First-principles data

Calculations on Ga substituting for Ni in CoNiAl2 (C2/m) (under +0.5% of biaxial strain in the (001) plane, 1 in 8) with PBEsol yield a lattice parameter along the a axis of 5.731 Å, a unit-cell edge length b of 11.54 Å, a c-axis lattice parameter of 2.835 Å, an average distance from the impurity site to the 14 nearest atoms of 2.685 Å and a relative change in volume per atom of 1.395 %.
Calculations on NbS2Br2 (P-1) with r²SCAN+D3(BJ) yield a lattice parameter along the a axis of 6.557 Å, a unit-cell edge length b of 6.564 Å, a c-axis lattice parameter of 7.244 Å, a crystal density of 4.325 g/cc, an average nearest-neighbor distance of 2.389 Å and a mean layer spacing of 6.498 Å. Experimentally, it has a = 6.52, b = 6.58, c = 7.25 Å (on the paper's own axes).
Calculations on ordered Ga0.6Al0.4As (Cm) with PBEsol yield a lattice parameter along the a axis of 13.30 Å, a unit-cell edge length b of 4.011 Å and a c-axis lattice parameter of 9.822 Å.
With PBE, we obtain for a carbon atom occupying a nitrogen lattice site (CN) in RuWN (P4/nmm) (doped with 25% carbon) a lattice parameter along the a axis of 2.866 Å, a c-axis lattice parameter of 8.635 Å, an average distance from the impurity site to the 5 nearest atoms of 2.088 Å and a relative change in volume per atom of 1.056 %.
Calculations on Ga5PAs2Sb2 (Imm2) with PBE yield a lattice parameter along the a axis of 4.168 Å, a unit-cell edge length b of 20.88 Å and a c-axis lattice parameter of 5.854 Å.
With PBE, we obtain for Al3Sc2Y2N7 (R-3m) a lattice parameter along the a axis of 3.161 Å and a c-axis lattice parameter of 53.85 Å.
With PBE, we obtain for ZnGeN2 (R3m) a lattice parameter along the a axis of 3.221 Å, a c-axis lattice parameter of 15.96 Å, a crystal density of 5.768 g/cc, an average nearest-neighbor distance of 1.891 Å and a min. internuclear distance of 1.795 Å.
Calculations on Cd5S2SeTe2 (Cm) with r2SCAN yield a lattice parameter along the a axis of 7.592 Å, a unit-cell edge length b of 4.383 Å and a c-axis lattice parameter of 18.13 Å.
Calculations on a tin atom occupying an indium lattice site (SnIn) in a sheet of InTe (site fraction 1/18) with PBEsol yield a lattice parameter along the a axis of 4.301 Å, a separation of the outermost nuclei along the surface normal of 5.615 Å, an average distance from the impurity site to the 4 nearest atoms of 2.908 Å and a relative change in area per atom of 0.542 %.
Calculations on Al4CuIr (I422) with PBEsol yield a lattice parameter along the a axis of 6.036 Å and a c-axis lattice parameter of 4.965 Å.
With r2SCAN, we obtain for a carbon atom occupying a nitrogen lattice site (CN) (next to 1 In and 5 Sc) in ordered Sc0.75In0.25N (P4/mmm) (site fraction 1/16) a lattice parameter along the a axis of 3.220 Å, a c-axis lattice parameter of 9.105 Å, an average distance from the impurity site to the 6 nearest atoms of 2.289 Å and a relative change in volume per atom of 0.723 %.
Calculations on an arsenic atom occupying a phosphorus lattice site (AsP) (next to 2 Al and 2 Ga) in Al2GaP3 (Imm2) (site fraction 1/15) with PBEsol yield a lattice parameter along the a axis of 3.871 Å, a unit-cell edge length b of 11.62 Å, a c-axis lattice parameter of 5.473 Å, an average distance from the impurity site to the 4 nearest atoms of 2.434 Å and a relative change in volume per atom of 0.769 %.